Simulation summary

Within r2SCAN, Ba2LaNbO6 (space group I4/m, no. 87) is found to have a ∂Eg/∂p of 12.5 meV/GPa, a calculated ∂Eg/∂(ln V) of -1.58 eV, a calculated change in the smallest direct energy gap per unit volumetric strain of -3.11 eV and a bulk modulus −V(∂P/∂V) of 126 GPa.

Within r2SCAN, BaGa2O3S (space group Imm2, no. 44) is found to have a ∂Eg/∂p of 28.9 meV/GPa, a calculated ∂Eg/∂(ln V) of -2.02 eV, a calculated change in the smallest direct energy gap per unit volumetric strain of -1.36 eV and a bulk modulus −V(∂P/∂V) of 69.7 GPa.

Zn4In2O7 (space group P63/mmc, no. 194) was studied in r2SCAN, where its ∂Eg/∂p equals 6.9 meV/GPa, its calculated ∂Eg/∂(ln V) equals -1.04 eV, its calculated change in the smallest direct energy gap per unit volumetric strain equals -1.04 eV and its bulk modulus −V(∂P/∂V) equals 150 GPa.

thallium bismuth selenide (space group R-3m, no. 166) was studied in r2SCAN+rVV10, where its ∂Eg/∂p equals -87.2 meV/GPa, its calculated ∂Eg/∂(ln V) equals 3.77 eV, its calculated change in the smallest direct energy gap per unit volumetric strain equals 3.77 eV and its bulk modulus −V(∂P/∂V) equals 43.2 GPa. In the lab, it shows a bulk modulus of 35.1 GPa (powder, equation of state under pressure).

PdIrSe6 (space group P-1, no. 2) was studied in r2SCAN+rVV10, where its ∂Eg/∂p equals -81.2 meV/GPa, its calculated ∂Eg/∂(ln V) equals 2.45 eV, its calculated change in the smallest direct energy gap per unit volumetric strain equals 2.15 eV, its normalized volume derivative of the magnetic moment, (V/M)(dM/dV) equals 1.89 and its bulk modulus −V(∂P/∂V) equals 30.1 GPa.

Within r2SCAN, CsAc(CO3)2 (space group C2/c) is found to have a ∂Eg/∂p of 78.7 meV/GPa, a calculated ∂Eg/∂(ln V) of -3.22 eV, a calculated change in the smallest direct energy gap per unit volumetric strain of -3.51 eV and a bulk modulus −V(∂P/∂V) of 40.9 GPa.

Rb2Nb2P2S11 (space group P21/m, no. 11) was studied in r2SCAN+rVV10, where its ∂Eg/∂p equals -28.8 meV/GPa, its calculated ∂Eg/∂(ln V) equals 0.51 eV, its calculated change in the smallest direct energy gap per unit volumetric strain equals 0.50 eV and its bulk modulus −V(∂P/∂V) equals 17.6 GPa.

Within r2SCAN+rVV10, C14H18Ag2I4N2 (space group P-1, no. 2) is found to have a ∂Eg/∂p of 57.5 meV/GPa, a calculated ∂Eg/∂(ln V) of -0.73 eV, a calculated change in the smallest direct energy gap per unit volumetric strain of -0.92 eV and a bulk modulus −V(∂P/∂V) of 12.7 GPa.

Within r2SCAN+rVV10, SrAgSb (space group P63/mmc, no. 194) is found to have a ∂Eg/∂p of -35.0 meV/GPa, a calculated ∂Eg/∂(ln V) of 1.59 eV and a bulk modulus −V(∂P/∂V) of 45.4 GPa.

Within r2SCAN+U, CeVSbO6 (space group P-31c, no. 163) is found to have a ∂Eg/∂p of 12.9 meV/GPa, a calculated ∂Eg/∂(ln V) of -2.11 eV, a calculated change in the smallest direct energy gap per unit volumetric strain of -1.56 eV, a normalized volume derivative of the magnetic moment, (V/M)(dM/dV) of 0.50 and a bulk modulus −V(∂P/∂V) of 164 GPa.

Within r2SCAN+rVV10, potassium tetrachloropalladate (space group P4/mmm, no. 123) is found to have a ∂Eg/∂p of -77.0 meV/GPa, a calculated ∂Eg/∂(ln V) of 1.32 eV, a calculated change in the smallest direct energy gap per unit volumetric strain of 0.92 eV and a bulk modulus −V(∂P/∂V) of 17.1 GPa.

Within r2SCAN+rVV10, As2S3O12 (space group P21/c) is found to have a ∂Eg/∂p of -55.0 meV/GPa, a calculated ∂Eg/∂(ln V) of 1.11 eV, a calculated change in the smallest direct energy gap per unit volumetric strain of 1.15 eV and a bulk modulus −V(∂P/∂V) of 20.1 GPa.